La2Mn2O3Se2 (I4/mmm, No. 139), -3% uniaxial deformation along [100]; DFT (PBEsol); net magnetization: 0.0 μB/atom
rutile VO2 (P4_2/mnm, No. 136), ε_biax = -1% in the (001) plane; DFT (PBEsol); net magnetization: 0.3 μB/atom
MoWRu4Co2 (P-6m2), +2% biaxial strain in the (0001) plane; TPSS; net magnetization: 0.4 μB/atom
MgMnGeO4 (Pnma, No. 62); DFT (r2SCAN); net magnetization: 0.0 μB/atom
AuCrO2 (C2/m, No. 12); hybrid DFT (HSE06); net magnetization: 0.0 μB/atom
L10 MnGa (P4/mmm, No. 123); optB88-vdW; net magnetization: 1.2 μB/atom
CaTiCo10 (P6/mmm, No. 191); DFT (r2SCAN) (remark: doubtful); net magnetization: 1.3 μB/atom
Ba2FeNbO6 (P4/mmm, No. 123), ε_biax = -3% in the (001) plane; DFT (PBEsol) (remark: not the ground state); net magnetization: 0.4 μB/atom
Gd3CSb (Pm-3m, No. 221); LDA (VWN); net magnetization: 4.2 μB/atom
Co3Au (Pm-3m, No. 221), +1.5% uniaxial deformation along [111]; DFT (PBEsol); net magnetization: 1.3 μB/atom
Cu2FeSnS4 (Fmm2, No. 42), strained +2.25% in shear between [010] and [100]; DFT (PBEsol); net magnetization: 0.0 μB/atom
Ni3ZnNb2O9 (P3c1, No. 158); PBE+U; net magnetization: 0.0 μB/atom
Pd3Co3Sn2 (R-3m); DFT (PBE); net magnetization: 0.5 μB/atom
LaVO3 (R-3c, No. 167); rSCAN; net magnetization: 0.4 μB/atom
NiCu (Pm-3m, No. 221); DFT (PBEsol); net magnetization: 0.1 μB/atom
VTaO4 (I-4m2, No. 119), ferromagnetic configuration; DFT (r2SCAN); net magnetization: 0.3 μB/atom
SrMnBi2 (I-4m2, No. 119), +0.75% uniaxial deformation along [110]; B3LYP; net magnetization: 0.0 μB/atom
Fe2PtNi (Pmm2), -1% biaxial strain in the (010) plane; DFT (PBEsol); net magnetization: 1.5 μB/atom
Fe5Co4Ni (Cmmm); DFT (PBEsol); net magnetization: 2.1 μB/atom; vs expt.: Fe5Co4Ni (alloy, Im-3m): saturation moment per atom 2.126 μB (300 K, VSM saturation at room temperature)
VNbO4 (P-4m2, No. 115); DFT (PBEsol); net magnetization: 0.3 μB/atom
VS2, isolated sheet; RPBE; net magnetization: 0.3 μB/atom
V2GeO2, isolated sheet; optB88-vdW; net magnetization: 0.6 μB/atom
BaSr3V4O12 (P4/mmm); DFT (r2SCAN); net magnetization: 0.0 μB/atom
MnGeS2 (C2/m, No. 12), ε_biax = -1.5% in the (001) plane; DFT (r2SCAN); net magnetization: 0.0 μB/atom